## Sc2TaNbO8 (Pnc2), at 12 GPa
PBEsol results
average volume per atom: 10.9 Å³/atom

## Ce2GeCl2 (P-3m1), at 2 GPa
rev-vdW-DF2 results
average volume per atom: 26.2 Å³/atom

## Nb2Mo3Ru3 (Cmmm)
PET-OMat-S (machine-learned potential) results
average volume per atom: 15.7 Å³/atom

## Ca2SnO4 (I4/mmm)
PET-OMAD-S (machine-learned potential) results
average volume per atom: 13.7 Å³/atom
observed: Ca2SnO4 (Pbam): volume 13.02 Å³/atom (diffraction)

## YOs3B2 (P6/mmm)
HSE06 results
average volume per atom: 13.2 Å³/atom

## CoNi2Ga (P4/mmm), -1% biaxial strain in the (001) plane
TM results
average volume per atom: 11.1 Å³/atom

## Rb2WBr2I4 (I4/mmm)
PBEsol results
average volume per atom: 35.9 Å³/atom

## C4H7BrINTe2 (Cc), at 9 GPa
PBEsol results
average volume per atom: 11.5 Å³/atom